Simulation summary

| formula | symmetry | system | measured | method | remark | result |
|---|---|---|---|---|---|---|
| InNi₅Co₄ | P4/mmm, No. 123 | - | - | GGA-PBEsol | - | magnetization M 0.97 μ_B/atom |
| AlRu₂Nd₂ | Immm, No. 71 | at 5 GPa | - | PBEsol+DMFT | - | largest persistent d-electron local moment in the paramagnet 0.047 μB; max. instantaneous d moment 1.460 μB; quasiparticle mass renormalisation 1.087 |
| InNaCs₂ClF₅ | I4mm, No. 107 | - | - | GGA-PBEsol | doubtful | hole effective mass (harmonic mean over directions) 1.190 m₀ |
| TlBiSeTe | P6̄m2, No. 187 | - | - | r²SCAN | - | hole effective mass (harmonic mean over directions) 0.205 m₀; shear modulus (VRH average) 17.27 GPa; isotropic Young's modulus in the Voigt–Reuss–Hill (VRH) scheme 44.59 GPa; elastic stiffness c11 58.58 GPa; elastic stiffness c12 26.02 GPa |
| neptunium | P4/nmm, No. 129 | biaxially strained by +1.2% in the (001) plane | - | SOGGA11 | without LO-TO splitting | highest phonon wavenumber at q = 0 (without LO–TO splitting) 179 1/cm |
| AuAcTeO₆ | P312, No. 149 | using the AcCuTeO₆ cell parameters | - | rSCAN | doubtful: a missing or small moment may come from starting with too little spin, or none | electronic DOS in a window of about ±0.2 eV centered on the Fermi energy 0.897 states/eV per atom |
| Al₄Cu₂Co | C2/m, No. 12 | biaxially strained by +2% in the (001) plane | - | HSE | - | computed Eg 0.00 eV |
| Mg8SeTe7 | Fmm2 | - | - | r²SCAN | - | volume 32.7 Å^3/atom |
| Bi2O2Te | I4/mmm | -0.5% uniaxial strain along [110] | - | MS2 | - | electronic DOS in a window of about ±0.2 eV centered on the Fermi energy 0.059 states/eV per atom |
| CdAu₂GeS₃Se | Cm, No. 8 | - | - | PET-OMat-S (machine-learned potential) | - | frequency of the lowest Γ-point optical mode (negative values denote imaginary frequencies) 32.95 1/cm |
| AlCoRuMo | Pmmm, No. 47 | - | - | PBEsol+DMFT | - | largest persistent d-electron local moment in the paramagnet 0.791 μB; max. instantaneous d moment 1.772 μB; quasiparticle mass renormalisation 2.021 |
| RuLaN₂ | P3₁21, No. 152 | - | - | PBEsol+DMFT | - | largest persistent d-electron local moment in the paramagnet 0.222 μB; max. instantaneous d moment 1.607 μB; quasiparticle mass renormalisation 1.172 |
| CaLaCuSSe2 | Cmcm | - | - | GAM | - | formation energy -1.22 eV per atom |
| NbRu3 | I4/mmm | -3.6% uniaxial strain along [001], other dimensions held | unstrained NbRu3 (phase not stated): band gap = 0 eV (a metal, no gap) | GGA-PBEsol | - | computed Eg 0.00 eV |
| MgPbSe₂ | Pmmn, No. 59 | - | - | rev-vdW-DF2 | - | median optical transition energy E_med 2.972 eV |
| Sn₄AuPt₂ | R3̄m, No. 166 | biaxially strained by +3% in the (0001) plane | - | optB88-vdW | - | computed Eg 0.00 eV |
| Ga2TeSe2 | P1 | -2.4% biaxial strain in the (001) plane | unstrained Ga2TeSe2 (I41md): volume = 28.26 Å³/atom (diffraction) | GGA-PBEsol | - | volume 25.6 Å^3/atom |
| V4Mo3Mn | P4/mmm | - | - | r²SCAN | - | optical reflectance for 589 nm light 60.07 %; index of refraction at 589 nm 3.812; k at 589 nm 3.877; index of refraction at 193 nm 0.736; k at 193 nm 2.833 |
| Ta3Mo4 | R3m | - | - | PET-OMat-S (machine-learned potential) | - | volume 16.7 Å^3/atom |
| La₂STeH₂ | P3̄m1, No. 164 | uniaxial strain ε = +1% along [11̄00] | - | PBEsol+D3(BJ) | doubtful | hole effective mass (harmonic mean over directions) 0.619 m₀ |
| GaNi₂PtSc₄ | R3̄m, No. 166 | - | - | HSE | - | volume 17.1 Å^3/atom |
| iron distannide | Fddd, No. 70 | - | - | optB88-vdW | doubtful: it includes the strain energy of another functional's geometry | formation energy 0.06 eV per atom |
| La₃YO₆ | R3̄, No. 148 | - | - | GGA-PBEsol | - | electron effective mass m* 0.58 m₀ |
| C₅FeS₅ | C2/c, No. 15 | at 6 GPa | - | LDA | - | hole effective mass (harmonic mean over directions) 1.054 m₀ |
| Pt3GeS4 | Pmm2 | - | - | SevenNet-l3i5 (machine-learned potential) | doubtful: it relaxed to a cell whose proportions differ from the given one's by over 8%; without LO-TO splitting | highest phonon wavenumber at q = 0 (without LO–TO splitting) 317 1/cm |
| Li2PdBr6 | R-3 | - | - | LDA (VWN) | - | hole effective mass (harmonic mean over directions) 0.922 m₀ |
| PbIr | P6₃/mmc, No. 194 | - | - | r2SCAN+rVV10 | - | formation energy 0.19 eV per atom |
| BiMnLi | P4/nmm, No. 129 | - | - | GGA-PBEsol | - | maximum site-projected spin moment 3.952 μB |
| InCuAg | P6̄m2, No. 187 | at 6 GPa | - | LDA | - | computed Eg 0.00 eV |
| AgBC₄PN₃ | R3m, No. 160 | uniaxial strain ε = +2.4% along [112̄0] | - | r2SCAN+D3(BJ) | doubtful | hole effective mass (harmonic mean over directions) 2.315 m₀ |
| Cu₆AgNi | Pmm2, No. 25 | biaxially strained by +1% in the (010) plane | - | SG4 | - | computed Eg 0.00 eV |
| SrGe4Se4S | Immm | - | - | HSE | - | volume 23.5 Å^3/atom |